Simulation summary

We ran GW (G0W0 from r2SCAN) on K4OBr2 (I4/mmm) and found that its calculated widest gap near the Fermi level is 2.578 eV and its calculated gap between filled and empty levels is 2.578 eV.
When tetragonal BeCu₂SiSe₄ (#121) is calculated with BEEF-vdW, the calculated widest gap near the Fermi level is 0.580 eV and the calculated gap between filled and empty levels is 0.580 eV.
When tetragonal InGa₂P₃ (#115) is calculated with rev-vdW-DF2, the calculated widest gap near the Fermi level is 1.074 eV and the calculated gap between filled and empty levels is 1.074 eV.
When monoclinic Cd₂Al₇GeAs₈S₂ (#8) (distant pair) is calculated with r2SCAN+D3(BJ), the calculated widest gap near the Fermi level is 0.973 eV and the calculated gap between filled and empty levels is 0.000 eV.
When rhombohedral Pb₄SSeTe₂ (#166) is calculated with B1WC, the calculated widest gap near the Fermi level is 1.104 eV and the calculated gap between filled and empty levels is 1.104 eV.
We ran DFT-HSE06 on neutral antisite In on the Ga sublattice (site 2 of 5) in monoclinic InGa₅P₂As₄ (#8) (supercell of 36 atoms) and found that its calculated widest gap near the Fermi level is 1.378 eV and its calculated gap between filled and empty levels is 1.378 eV.
Experimentally, undoped GeO2 (rutile, P42/mnm) has a band gap of 4.68 eV. We ran DD-RSH-CAM on Te replacing Ge in rutile germanium dioxide (#136) (sublattice concentration 1/8) and found that its calculated widest gap near the Fermi level is 2.687 eV and its calculated gap between filled and empty levels is 2.687 eV.
We ran DFT-HSE06 on Cd replacing In (site 2 of 5) in triclinic In₅AlPSb₅ (#1) (sublattice concentration 1/20) and found that its calculated widest gap near the Fermi level is 0.481 eV and its calculated gap between filled and empty levels is 0.000 eV.
We ran DFT-HSE06 on Ni substituting for Si in Si2CN4 (Pc) (1 in 8) (remark: doubtful: the cell isn't fully relaxed) and found that its calculated widest gap near the Fermi level is 2.683 eV, its calculated gap between filled and empty levels is 0.809 eV, its net spin moment of the cell is 4 μB and its largest spin moment on one atom is 1.943 μB.
When a neutral Te monovacancy (site 5 of 7) in monoclinic Ge₂Sb₄STe₇ (#8) (supercell of 42 atoms) is calculated with r2SCANh (remark: doubtful), the calculated widest gap near the Fermi level is 0.428 eV and the calculated gap between filled and empty levels is 0.428 eV.
When a neutral native Hg interstitial in monoclinic Ca₂HgBr₆ (#12) (supercell of 27 atoms) is calculated with r2SCAN+D4, the calculated widest gap near the Fermi level is 1.522 eV and the calculated gap between filled and empty levels is 1.288 eV.
As measured, AgGaTe2 (I-42d) has a band gap of 1.32 eV (chalcopyrite, 298 K, direct). We ran revPBE0 on tetragonal silver gallium telluride (AgGaTe₂) (#122) and found that its calculated widest gap near the Fermi level is 1.796 eV and its calculated gap between filled and empty levels is 1.796 eV.
In the lab, WTe2 (Pmn21) shows a band gap of 0.07 eV (nanostructure, 1 layer, micro-focus laser ARPES at 30-40 K). We ran DFT-HSE06 on Zn replacing W in 2H-tungsten ditelluride (sublattice concentration 1/8) (remark: doubtful: a hybrid seldom loses a moment, so this one has probably kept a false state from its start) and found that its calculated widest gap near the Fermi level is 0.221 eV, its calculated gap between filled and empty levels is 0.221 eV, its net spin moment of the cell is 0.000 μB and its largest spin moment on one atom is 0.000 μB.
When orthorhombic SrCu₂GeSe₄ (#40) is calculated with DFT-HSE06, the calculated widest gap near the Fermi level is 1.813 eV and the calculated gap between filled and empty levels is 1.813 eV.
When Ru substituting for Si in SiC2N4 (Pn-3m) (1 in 8) is calculated with DFT-HSE06, the calculated widest gap near the Fermi level is 2.451 eV and the calculated gap between filled and empty levels is 2.180 eV.
When a neutral Se monovacancy (site 3 of 3) in monoclinic ordered PbS₀.₆₂₅Se₀.₃₇₅ (#6) (supercell of 32 atoms) is calculated with r2SCAN+rVV10, the calculated widest gap near the Fermi level is 0.324 eV and the calculated gap between filled and empty levels is 0.324 eV.